Q: What does HSE06 hybrid DFT give for a Ge atom occupying an Ag lattice site in orthorhombic silver aluminium oxide (AgAlO₂) (Pna2₁) (1 out of 8)?
A: The theoretical widest gap near the Fermi level is 2.399 eV and the theoretical gap between filled and empty levels is 0.000 eV.
Measurements on undoped AgAlO2 (Pna21) find a band gap of 2.83 eV.

Q: What does HSE12s give for a neutral vacant Ag site in tetragonal Mg₂Y₃Ag (P4/mmm) (supercell of 24 atoms)?
A: The density of states within about 0.4 eV of the Fermi level is 0.812 states/eV per atom.

Task: estimate the PET-OMAD-S (machine-learned potential) result for chalcopyrite copper gallium ditelluride.
Answer: formation energy -0.2 eV per atom
Measurements on it find a formation enthalpy of -168.2 kJ/mol.

Q: What does HSE06 hybrid DFT give for the cubic PdNiZnIn(110) surface (F-43m) (8.7 Å slab)?
A: The work function is 4.6 eV.

Q: What does PET-OMat-S+D3(BJ) (machine-learned potential) give for triclinic Al₂Ga₄N₂P₃As (P1)?
A: The formation energy is -0.4 eV per atom.

Q: What does PET-MAD-S 1.6 (machine-learned potential) give for tetragonal Ti₅SbP₂ (I4/mcm)?
A: The shear modulus (Hill average) is 79.81 GPa, the Young's modulus (Hill average) is 195.9 GPa, the elastic constant C11 is 245.7 GPa, the elastic constant C12 is 64.62 GPa, the elastic constant C13 is 67.30 GPa and the elastic constant C33 is 193.5 GPa.

Task: estimate the WC result for a Br atom occupying an O lattice site (2-fold site) in trigonal Ba₅V₅O₁₄ (P-3m1) (1 out of 14).
Answer: density of states within about 0.4 eV of the Fermi level 0.387 states/eV per atom, spin polarisation near the Fermi level 65.91 %, net spin moment of the cell 7.886 μB and largest spin moment on one atom 2.048 μB

Q: What does DFT (PBEsol) give for monoclinic HfNb₂Sn (P2₁/m)?
A: The bulk modulus is 148 GPa.